rhombohedral C3GeSi10 (R3m) / PBEsol / mean atomic volume: 15.6 Å³ per atom
TaMo6 (R-3m) / OFR2 / mean atomic volume: 15.7 Å³ per atom
rhombohedral KLuS2 (R-3m) / LDA / mean atomic volume: 23.0 Å³ per atom; vs experiment: volume = 24.61 Å³/atom (301 K, diffraction)
monoclinic Cs2KCdF6 (C2/m) / PBEsol / mean atomic volume: 19.8 Å³ per atom
cubic TiTa2Mo (Fm-3m) / BEEF-vdW / mean atomic volume: 17.2 Å³ per atom
fluorite-type AuIn2, +0.75% uniaxial strain parallel to [110] / SOGGA11 / mean atomic volume: 24.1 Å³ per atom; vs experiment: unstrained AuIn2 (Fm-3m): volume = 22.91 Å³/atom (diffraction)
rhombohedral In3AlP3Sb (R3m) / HISS / mean atomic volume: 25.9 Å³ per atom
orthorhombic SrLaCo (Cmcm) / r2SCAN / mean atomic volume: 34.2 Å³ per atom
monoclinic TlZnInI2Br4 (C2) / TM (remark: doubtful: the cell isn't fully relaxed) / mean atomic volume: 34.3 Å³ per atom
cubic CsK3AuCl3 (Pm-3m), (111) plane strained biaxially by +1.5% / PET-OMat-S (machine-learned potential) / mean atomic volume: 38.6 Å³ per atom
trigonal Tl2SnSTe2 (P3m1) / r2SCAN / mean atomic volume: 30.4 Å³ per atom
tetragonal Cs2NaAsBrCl5 (I4mm) / HSE06 / mean atomic volume: 30.8 Å³ per atom
cubic Y6InBiO2 (Fm-3m) / HSE06 / mean atomic volume: 21.8 Å³ per atom
trigonal MgCd2S3 (P3m1), (0001) plane strained biaxially by +2.4% / PBEsol / mean atomic volume: 24.7 Å³ per atom
AgZn4 (C2/m) / rVV10 / mean atomic volume: 16.0 Å³ per atom
BaMn2P2O (P4/mmm) / SevenNet-l3i5 (machine-learned potential) / mean atomic volume: 17.3 Å³ per atom